First-principles data

Task: estimate the PBEsol+D3 result for hexagonal MgCdSe2 (space group #186).
Answer: calculated widest DOS gap near the Fermi level E_F 1.477 eV and calculated energy gap between occupied and unoccupied states 1.477 eV

Q: What does PBEsol give for triclinic Si12ON15 (space group #1)?
A: The calculated widest DOS gap near the Fermi level E_F is 1.935 eV and the calculated energy gap between occupied and unoccupied states is 0.436 eV.

Task: estimate the HSE06@PBE result for a neutral Mo-on-W antisite in WMoS2Se2 (space group P-6m2) (24-atom cell).
Answer: calculated widest DOS gap near the Fermi level E_F 1.104 eV and calculated energy gap between occupied and unoccupied states 1.104 eV
In experiments on WMoS2Se2 (alloy, P63/mmc), the optical gap is 1.74 eV (nanostructure, UV-Vis absorbance).

Q: What does HSEsol give for FeSbO4 (space group Cmmm)?
A: The calculated widest DOS gap near the Fermi level E_F is 3.074 eV, the calculated energy gap between occupied and unoccupied states is 3.074 eV and the largest atomic spin magnetic moment is 4.250 Bohr magnetons.

Task: estimate the LDA result for Ga2AlN3 (space group P3m1).
Answer: calculated widest DOS gap near the Fermi level E_F 2.430 eV and calculated energy gap between occupied and unoccupied states 2.430 eV
In experiments on Ga2AlN3 (alloy, P63mc), the band gap is 4.09 eV (film, photoluminescence peak).

Task: estimate the PBE result for the neutral Vac(Al) defect (site 3 of 5) in rhombohedral Al5P4As (space group #160) (30-atom cell) (remark: doubtful: the moment doesn't fit the electron count, so bands are partly filled on this k-mesh).
Answer: calculated widest DOS gap near the Fermi level E_F 1.061 eV and calculated energy gap between occupied and unoccupied states 0.000 eV

Task: estimate the HSE06@PBE result for the neutral In(Ga) defect (6-fold site) in monoclinic InGaO3 (space group #8) (30-atom cell).
Answer: calculated widest DOS gap near the Fermi level E_F 3.069 eV and calculated energy gap between occupied and unoccupied states 3.069 eV
When undoped InGaO3 (β-Ga2O3 type, C2/m) is measured, the band gap is 3.3 eV (approximate).

Task: estimate the PBE result for zinc-blende GaP.
Answer: calculated widest DOS gap near the Fermi level E_F 1.585 eV and calculated energy gap between occupied and unoccupied states 1.585 eV
When it is measured, the band gap is 2.24 eV (p-type).

Task: estimate the HSE06@PBE result for trigonal Pb2ClI3 (space group #156).
Answer: calculated widest DOS gap near the Fermi level E_F 2.759 eV and calculated energy gap between occupied and unoccupied states 2.759 eV

Task: estimate the rSCAN result for the Bi(Zr) defect in tetragonal ZrO2 (space group #137) (1 in 8).
Answer: calculated widest DOS gap near the Fermi level E_F 3.304 eV and calculated energy gap between occupied and unoccupied states 0.376 eV
When undoped ZrO2 (tetragonal, P42/nmc) is measured, the band gap is 5.8 eV.

Task: estimate the PBEsol+D3(BJ) result for GeSi2O6 (space group C2).
Answer: calculated widest DOS gap near the Fermi level E_F 4.678 eV and calculated energy gap between occupied and unoccupied states 4.678 eV

Task: estimate the PBE result for the neutral Cl(i) defect in orthorhombic LiAgCl2 (space group #31) (under +0.5% of biaxial strain in the (001) plane, 32-atom cell).
Answer: calculated widest DOS gap near the Fermi level E_F 2.208 eV and calculated energy gap between occupied and unoccupied states 0.067 eV

Task: estimate the r²SCAN+D4 result for cubic Sr3AsBr3 (space group #221).
Answer: calculated widest DOS gap near the Fermi level E_F 1.858 eV and calculated energy gap between occupied and unoccupied states 1.858 eV

Task: estimate the r2SCAN result for aktashite (Cu6Hg3As4S12).
Answer: calculated widest DOS gap near the Fermi level E_F 0.633 eV and calculated energy gap between occupied and unoccupied states 0.633 eV

Task: estimate the PBEsol result for a neutral Al-on-In antisite in In2GaAlO6 (space group P-6m2) (30-atom cell).
Answer: calculated widest DOS gap near the Fermi level E_F 1.781 eV and calculated energy gap between occupied and unoccupied states 1.781 eV

Task: estimate the mBJ result for Ga substituting for Sn in SnSiGe2 (space group P-4m2) (25% Ga).
Answer: calculated widest DOS gap near the Fermi level E_F 0.583 eV and calculated energy gap between occupied and unoccupied states 0.000 eV

Task: estimate the HSE06 result for the neutral S(Se) defect (site 4 of 4) in trigonal WSSe (space group #156) (36-atom cell).
Answer: calculated widest DOS gap near the Fermi level E_F 1.116 eV and calculated energy gap between occupied and unoccupied states 1.116 eV
In the lab, WSSe (P3m1) shows an optical gap of 1.89 eV (film, 1 layer, 4 K, reflectance contrast and photoluminescence).

Q: What does PBE0@PBE give for a neutral In-on-Ga antisite in Ag2InGaO4 (space group P2/m) (32-atom cell) (remark: doubtful)?
A: The calculated widest DOS gap near the Fermi level E_F is 2.334 eV and the calculated energy gap between occupied and unoccupied states is 2.334 eV.

Q: What does HSEsol give for spinel Sn3N4?
A: The calculated widest DOS gap near the Fermi level E_F is 1.601 eV and the calculated energy gap between occupied and unoccupied states is 1.601 eV.
When Sn3N4 (Fd-3m) is measured, the band gap is 1.55 eV (γ, spinel).

Q: What does WC give for orthorhombic WMoO6 (space group #38)?
A: The calculated widest DOS gap near the Fermi level E_F is 1.256 eV and the calculated energy gap between occupied and unoccupied states is 1.256 eV.

Q: What does mBJ give for Bi2GeO5 (space group Cmc21)?
A: The calculated widest DOS gap near the Fermi level E_F is 3.790 eV and the calculated energy gap between occupied and unoccupied states is 3.790 eV.
When Bi2GeO5 (orthorhombic, Cmc21) is measured, the optical gap is 3.35 eV (powder, nanostructure, from absorption edge near 370 nm, nanosheet microflowers, UV-vis diffuse reflectance).

Task: estimate the WC result for the neutral Vac(Si) defect in beta-cristobalite SiO2 (space group #122) (24-atom cell).
Answer: calculated widest DOS gap near the Fermi level E_F 4.660 eV and calculated energy gap between occupied and unoccupied states 0.235 eV
In the lab, undoped SiO2 (quartz, P3121) shows a band gap of 9.0 eV (approximate).

Q: What does r2SCAN give for monoclinic AlPb5S2Se2Te2 (space group #8) (far pair)?
A: The calculated widest DOS gap near the Fermi level E_F is 0.939 eV and the calculated energy gap between occupied and unoccupied states is 0.000 eV.

Task: estimate the r²SCAN+D3(BJ) result for CaH2O2 (space group P-3m1).
Answer: calculated widest DOS gap near the Fermi level E_F 4.967 eV and calculated energy gap between occupied and unoccupied states 4.967 eV